formula & space group & system & theory & remark & top optical phonon [cm-1] & experiment \\
\hline
barium calcium ruthenium sulfide (Ba$_{2}$CaRuS$_{6}$) & #87 & - & DFT-r2SCAN & without LO-TO splitting & 392 & - \\
Ba-Ga-Al compound Ba$_{2}$GaAl & #160 & - & DFT-r2SCAN & without LO-TO splitting & 292 & - \\
Zr$_{2}$PtS$_{4}$Se$_{2}$ & #12 & - & rVV10 & without LO-TO splitting & 309 & - \\
SrCa2LaNi & P4/mmm & -1.5% biaxial strain in the (100) plane & DFT-PBEsol & without LO-TO splitting & 210 & - \\
BaHBrCl & #6 & -1% biaxial strain in the (001) plane & r²SCAN+D4 & without LO-TO splitting & 4346 & - \\
Ca$_{3}$SeTe$_{2}$ & #71 & - & DFT-HSE06 & without LO-TO splitting & 194 & - \\
alpha-MoB & - & +1.6% biaxial strain in the (100) plane, other dimensions held & DFT-HSE06 & without LO-TO splitting & 671 & - \\
zincite (ZnO) & - & +1% uniaxial strain along [1-100], other dimensions held & HISS & without LO-TO splitting & 568 & ZnO (P63mc): highest zone-centre phonon 552 cm⁻¹ (the silent B1 mode, at 10 K, by inelastic neutron scattering, on a single crystal) \\
zinc gallium tin nitride (ZnGa$_{2}$SnN$_{4}$) & #25 & - & DFT-PBEsol & without LO-TO splitting & 673 & - \\
lanthanum zinc germanide (LaZn$_{2}$Ge$_{2}$) & #12 & - & MACE-MPA-0 (machine-learned potential) & without LO-TO splitting & 189 & - \\
rubidium silver gallium fluoride (RbAgGaF$_{5}$) & #47 & - & DFT-PBEsol & without LO-TO splitting & 545 & - \\
strontium tin sulfide (SrSn$_{3}$S$_{4}$) & #166 & - & SevenNet-0 (machine-learned potential) & without LO-TO splitting & 250 & - \\
zinc cadmium oxide (ZnCdO$_{2}$) & #123 & +2.4% uniaxial strain along [001] & DFT-PBEsol & without LO-TO splitting & 425 & - \\
RbNaPH & #156 & - & MACE-MPA-0 (machine-learned potential) & without LO-TO splitting & 2004 & - \\
NaPN2 & Fd-3m & - & PET-OMat-S (machine-learned potential) & without LO-TO splitting & 1325 & - \\
cobalt niobium silicide (Co$_{2}$NbSi$_{2}$) & #139 & - & AM05 & without LO-TO splitting & 567 & - \\